Calculated properties

r²SCAN run on V₄Mo₃Cu [P4/mmm, no. 123] finished: electronic density of states near the Fermi level (within about 0.2 eV) = 0.982 states/eV per atom
PBEsol run on MnGe [P213] finished: electronic density of states near the Fermi level (within about 0.2 eV) = 0.676 states/eV per atom, degree of spin polarisation around E_F = 9.25 %, maximum local spin moment = 1.992 Bohr magnetons; vs experiment: ordered moment = 1.83 μB (B20 cubic, for Mn, 10 K, neutron powder diffraction)
PBEsol run on Sc₄Ag₂LiAl [R3̄m, no. 166] finished: electronic density of states near the Fermi level (within about 0.2 eV) = 1.080 states/eV per atom, G_H = 32.31 GPa, modulus of elasticity (Hill average) = 84.53 GPa, elastic tensor component C11 = 131.7 GPa, elastic tensor component C12 = 52.57 GPa, elastic tensor component C13 = 38.42 GPa
optB88-vdW run on La3Se4 [R-3m] finished: electronic density of states near the Fermi level (within about 0.2 eV) = 0.368 states/eV per atom